rock-salt sodium fluoride | r2SCAN+rVV10 (remark: without LO-TO splitting) | highest optical phonon frequency at Γ 273 cm^-1; vs measured: highest zone-centre phonon = 250.5 cm⁻¹
rhombohedral cesium lead trifluoride | DFT (r2SCAN) (remark: without LO-TO splitting) | highest optical phonon frequency at Γ 411 cm^-1
AlCl6Cs2Li [Fm-3m, cubic] | DFT (PBEsol) (remark: without LO-TO splitting) | highest optical phonon frequency at Γ 337 cm^-1
O4Pb2Th [I4/mmm, tetragonal] | r2SCAN+rVV10 (remark: without LO-TO splitting) | highest optical phonon frequency at Γ 537 cm^-1
Cs6HgSe4 [P63mc, hexagonal] | r2SCAN+rVV10 (remark: without LO-TO splitting) | highest optical phonon frequency at Γ 146 cm^-1
CuKO [I4/mmm, tetragonal] | hybrid DFT (HSE06) (remark: without LO-TO splitting) | highest optical phonon frequency at Γ 598 cm^-1
Ca2F18Pb7 [P42/mnm, tetragonal] | DFT (PBEsol) (remark: without LO-TO splitting) | highest optical phonon frequency at Γ 350 cm^-1
Cs3PO4 [Imm2] | DFT (r2SCAN) (remark: without LO-TO splitting) | highest optical phonon frequency at Γ 988 cm^-1
CsPt2Se3 [R-3m, rhombohedral] | r2SCAN+rVV10 (remark: without LO-TO splitting) | highest optical phonon frequency at Γ 228 cm^-1
Na3PO4 [P21/m] | DFT (r2SCAN) (remark: without LO-TO splitting) | highest optical phonon frequency at Γ 1072 cm^-1
Hf3La4O12 [R-3, rhombohedral] | DFT (r2SCAN) (remark: without LO-TO splitting) | highest optical phonon frequency at Γ 761 cm^-1
Be2CaCl6 [C2/c, monoclinic] | r2SCAN+rVV10 (remark: without LO-TO splitting) | highest optical phonon frequency at Γ 595 cm^-1
Cs6O2Te [P31m] | r2SCAN+rVV10 (remark: without LO-TO splitting) | highest optical phonon frequency at Γ 293 cm^-1
LiTlCdO3 [Imm2] | DFT (r2SCAN) (remark: without LO-TO splitting) | highest optical phonon frequency at Γ 451 cm^-1
Cs4BaI6 [C2/m] | r2SCAN+rVV10 (remark: without LO-TO splitting) | highest optical phonon frequency at Γ 103 cm^-1
KSeCN [P21/c] | r2SCAN+rVV10 (remark: without LO-TO splitting) | highest optical phonon frequency at Γ 2106 cm^-1; vs measured: highest zone-centre phonon = 2074 cm⁻¹ (powder, Raman)